Compound; Method; Volume per atom [Å³ per atom]; measured
ω-Zr; PBEsol; 22.2; Zr (Im-3m): volume 23.72 Å³/atom (diffraction)